DFT results

PdNiAuIn (Pmmm) (-2% biaxial strain in the (001) plane) was studied in SevenNet-0 (machine-learned potential) (remark: doubtful: it relaxed to a cell whose proportions differ from the given one's by over 8%; without LO-TO splitting), where its highest optical phonon frequency at Γ equals 200 cm-1.

Ba3Lu4O9 (R3) (+1.2% biaxial strain in the (10-10) plane) was studied in PBEsol, where its calculated lowest direct bandgap equals 3.392 eV. Experimentally, unstrained Ba3Lu4O9 (R3) has a band gap of 5.64 eV (powder, diffuse reflectance).

Y2ScInN4 (R3m, No. 160) was studied in HSE06, where its calculated lowest direct bandgap equals 2.548 eV.

Within HSE06+D3, Mg2Al2S2Se3 (P-3m1, No. 164) (-4.5% uniaxial strain along [1-100]) is found to have a calculated band gap Eg of 1.85 eV.

SnSi8C (R3m, No. 160) was studied in PBEsol, where its D(E) averaged from about 0.2 eV below to about 0.2 eV above EF equals 0.114 states/eV per atom.

Within r2SCAN, tetragonal Fe2B (I4/mcm) (at 4 GPa) (remark: without LO-TO splitting) is found to have a highest optical phonon frequency at Γ of 591 cm-1.

Co3AgC (Pm-3m, No. 221) was studied in PBEsol (remark: without LO-TO splitting), where its highest optical phonon frequency at Γ equals 555 cm-1.

Within HSE06, ZrFeRhGa (F-43m, No. 216) (+1.5% biaxial strain in the (001) plane) (remark: without LO-TO splitting) is found to have a highest optical phonon frequency at Γ of 252 cm-1.

YHfIn2 (P4/mmm) was studied in r2SCAN+SOC, where its ΔEf equals -0.32 eV per atom.

Within PET-MAD-S 1.6 (machine-learned potential), Ag5H3F2 (C2/m) is found to have a lowest zone-center optical phonon frequency (negative if imaginary) of -40.32 cm-1.

orthorhombic CaGeO3 perovskite (+0.5% uniaxial strain along [001]) was studied in r2SCAN (remark: without LO-TO splitting), where its highest optical phonon frequency at Γ equals 792 cm-1.

TiRh2 (Cmmm, No. 65) was studied in PBEsol, where its electron-phonon resistivity at 300 K equals 18.0 μΩ·cm.